First-principles data

According to DFT (r2SCAN), Ca<sub>2</sub>Pd<sub>3</sub>Au<sub>4</sub> (Fmmm) has an average volume per atom of 18.9 A^3/atom. Experimentally, CsZn4P3 (P4/mmm) has a volume of 21.56 Å³/atom (200 K, diffraction). According to DFT (r2SCAN), CsZn4P3 (P4/mmm, no. 123) has an average volume per atom of 21.4 A^3/atom. According to MS2, Li<sub>9</sub>Sc<sub>26</sub>Ru<sub>18</sub> (P4mm) has an average volume per atom of 18.6 A^3/atom. At the r²SCAN+rVV10 level, Cu<sub>2</sub>BeSnTe<sub>4</sub> (I-4) shows an average volume per atom of 26.7 A^3/atom. At the r²SCAN+rVV10 level, CsHg<sub>2</sub>Pb<sub>4</sub> (Cmmm) shows an average volume per atom of 33.3 A^3/atom. At the DFT-PBEsol level, BaPd<sub>3</sub>Cu<sub>2</sub> (P6/mmm) shows an average volume per atom of 17.6 A^3/atom. According to r²SCAN+rVV10, Pd<sub>7</sub>Se<sub>4</sub> (P2<sub>1</sub>2<sub>1</sub>2) has an average volume per atom of 17.3 A^3/atom. At the r²SCAN+rVV10 level, Ca<sub>3</sub>SnSe<sub>4</sub> (Pmmm) shows an average volume per atom of 26.3 A^3/atom. As measured, GaN (P63mc) has a volume of 11.52 Å³/atom (diffraction). According to r²SCAN+rVV10, wurtzite GaN (P63mc) has an average volume per atom of 11.3 A^3/atom. As measured, ZnSb2O4 (P42/mbc) has a volume of 15.28 Å³/atom (diffraction). At the DFT (r2SCAN) level, schafarzikite-type zinc antimonite shows an average volume per atom of 15.6 A^3/atom. According to DFT (r2SCAN), Nb<sub>4</sub>PTe<sub>4</sub> (Pbam) has an average volume per atom of 27.8 A^3/atom. According to DFT (r2SCAN), AgAlGeSe<sub>4</sub> (I-4) has an average volume per atom of 25.4 A^3/atom.